Calculations on tetragonal YPdAuAg intermetallic (space group I-4m2, #119) with DFT (PBEsol) yield a density of states within about 0.2 eV of the Fermi level of 0.402 states/eV per atom, a mean Fermi velocity of 5.178 10⁵ m/s, a shear modulus (Hill average) of 40.39 GPa, a Young's modulus (Hill average) of 109.2 GPa, an elastic constant C11 of 151.3 GPa and an elastic constant C12 of 101.4 GPa.

Calculations on Ca2La4CoNi3 (space group Cm) (-2% biaxial strain in the (001) plane) with hybrid DFT (HSE06) yield a volume of 26.2 Å³/atom.

Calculations on orthorhombic V6Mo3ZnSn2 intermetallic (space group Immm, #71) (constrained to the V6Mo3Al2Zn lattice) with MACE-MPA-0 (machine-learned potential) (remark: without LO-TO splitting) yield a top optical phonon of 294 cm-1.

With DFT (PBEsol), we obtain for tetragonal YTa2Ru3 intermetallic (space group P4/mmm, #123) a bulk modulus of 179 GPa.

Calculations on tetragonal B4N5Sc (space group I-4m2, #119) (constrained to the AlB4N5 lattice) with SevenNet-l3i5 (machine-learned potential) yield a lowest optical phonon at the zone centre (negative if imaginary) of -91.34 cm⁻¹.

With rSCAN, we obtain for trigonal MoSe3TeZr (space group P3m1, #156) a density of states within about 0.2 eV of the Fermi level of 0.343 states/eV per atom.

Calculations on cubic spinel zinc gallium oxide with DFT (PBEsol) yield an energy of formation of -1.89 eV/atom.

With SevenNet-l3i5 (machine-learned potential), we obtain for Sc4Sb3Se (space group Pmm2) a lowest optical phonon at the zone centre (negative if imaginary) of 59.35 cm⁻¹.

With DD-RSH-CAM, we obtain for tetragonal Hf2La2O5Se2 (space group I4/mmm, #139) a calculated band gap of 3.30 eV.

Calculations on tetragonal Ti3MoAl2 intermetallic (space group P4/mmm, #123) with DFT (PBEsol) yield a resistivity times mean free path, ρλ (in the basal plane) of 17.69 10⁻¹⁶ Ω m², a Poisson's ratio (Hill average) of 0.319, a longitudinal speed of sound in a polycrystal of 6.346 km/s, a transverse speed of sound in a polycrystal of 3.269 km/s and an elastic Debye temperature of 434.8 K.

Calculations on rhombohedral cadmium zinc selenide Cd3Zn4Se7 (space group R3m, #160) ((0001) in-plane biaxial strain of -1%) with hybrid DFT (HSE06) yield a calculated smallest direct gap of 1.698 eV, an energy relative to the unstrained cell of 1.661 meV/atom and a mean in-plane stress, positive in tension of -1.053 GPa.

Calculations on tetragonal TiPtAl5 intermetallic (space group P4/mmm, #123) with hybrid DFT (HSE06) yield a calculated band gap of 0.00 eV.

Calculations on tetragonal sodium gallium iodide NaGaI4 (space group I-4, #82) with hybrid DFT (HSE06) yield a calculated band gap of 3.94 eV.

With DFT (r2SCAN), we obtain for orthorhombic zirconium carbide Zr3C (space group Immm, #71) a lowest optical phonon at the zone centre (negative if imaginary) of 145.4 cm⁻¹.

With rev-vdW-DF2, we obtain for tetragonal Al2As3In2P (space group P-4m2, #115) ((110) in-plane biaxial strain of +2%) (remark: without LO-TO splitting) a top optical phonon of 359 cm-1.

With DFT (r2SCAN), we obtain for orthorhombic yttrium sulfide fluoride (YSF) (space group Pnma, #62) ((001) in-plane biaxial strain of -2%) a volume of 19.9 Å³/atom. In experiments on unstrained YSF (P63/mmc), the volume is 19.88 Å³/atom (diffraction).

With DFT (r2SCAN), we obtain for orthorhombic yttrium lutetium cobalt carbide YLuCo2C2 (space group Fmmm, #69) an energy of formation of -0.41 eV/atom.

With DFT (r2SCAN), we obtain for monoclinic cesium potassium lithium phosphide Cs3KLi2P2 (space group Pm, #6) a static permittivity of 14.7.

With DFT (r2SCAN), we obtain for monoclinic tungsten titanium nitride WTiN (space group C2/m, #12) a mean distance from the Ti site to its 3 nearest neighbours of 2.056 Å.

With HISS, we obtain for hexagonal rhodium monophosphide (RhP) (space group P63/mmc, #194) a lowest optical phonon at the zone centre (negative if imaginary) of 52.96 cm⁻¹.

Calculations on Ni2CuIn (space group P4/mmm) with HSE12s (remark: doubtful) yield a mean Fermi velocity of 5.699 10⁵ m/s.

Calculations on trigonal Al3PSb2 (space group P3m1, #156) (at a pressure of 1.5 GPa) with PET-OMAD-S (machine-learned potential) yield a volume of 25.4 Å³/atom.

Calculations on hexagonal WNi2 intermetallic (space group P6/mmm, #191) with MACE-MPA-0 (machine-learned potential) yield a volume of 12.4 Å³/atom.

Calculations on rhombohedral magnesium zinc oxide Mg4ZnO5 (space group R-3m, #166) (+1.6% equibiaxial strain in (0001), other strain components zero) with rigid-ion Morse (force field) yield an energy relative to the unstrained cell of 5.994 meV/atom and a mean in-plane stress, positive in tension of 6.128 GPa.

Calculations on tetragonal magnesium selenide (MgSe) (space group P42/mnm, #136) with G0W0+BSE yield a refractive index at 589 nm with excitons of 2.166. Measurements on MgSe (phase not stated) find a refractive index of 2.42 (at 589 nm).

Calculations on orthorhombic barium magnesium cadmium germanide Ba2MgCd3Ge4 (space group C222, #21) ((001) in-plane biaxial strain of +0.5%) with DFT (PBEsol) yield a volume of 24.3 Å³/atom.

Calculations on wurtzite aluminium arsenide with DFT (r2SCAN) yield a volume of 22.9 Å³/atom. Experiment gives AlAs (F-43m) a volume of 22.67 Å³/atom (diffraction).

Calculations on trigonal MgLaAg2Cu2 intermetallic (space group P-3m1, #164) (constrained to the MgLaAg2Zn2 lattice) with AM05 yield a density of states within about 0.2 eV of the Fermi level of 0.445 states/eV per atom.

With DFT (r2SCAN), we obtain for antiperovskite Ca3OSn (space group Pm-3m, #221) (+2.25% equibiaxial strain in (110), other strain components zero) (remark: without LO-TO splitting) a top optical phonon of 282 cm-1.

With DFT (PBEsol), we obtain for orthorhombic As3SbY4 (space group Cmmm, #65) an elastic Debye temperature of 325.4 K.

Calculations on hexagonal lanthanum zinc silicide LaZnSi (space group P63/mmc, #194) with MS-PBEl yield a volume of 22.5 Å³/atom.

Calculations on hexagonal TaAuCu intermetallic (space group P-6m2, #187) with DFT (r2SCAN) yield a density of states within about 0.2 eV of the Fermi level of 0.305 states/eV per atom, a mean Fermi velocity of 6.257 10⁵ m/s, a Drude plasma energy (mean over directions) of 4.885 eV, a Drude plasma energy (in the basal plane) of 3.041 eV, a Drude plasma energy (along c) of 7.286 eV and a resistivity times mean free path, ρλ (mean over directions) of 14.97 10⁻¹⁶ Ω m².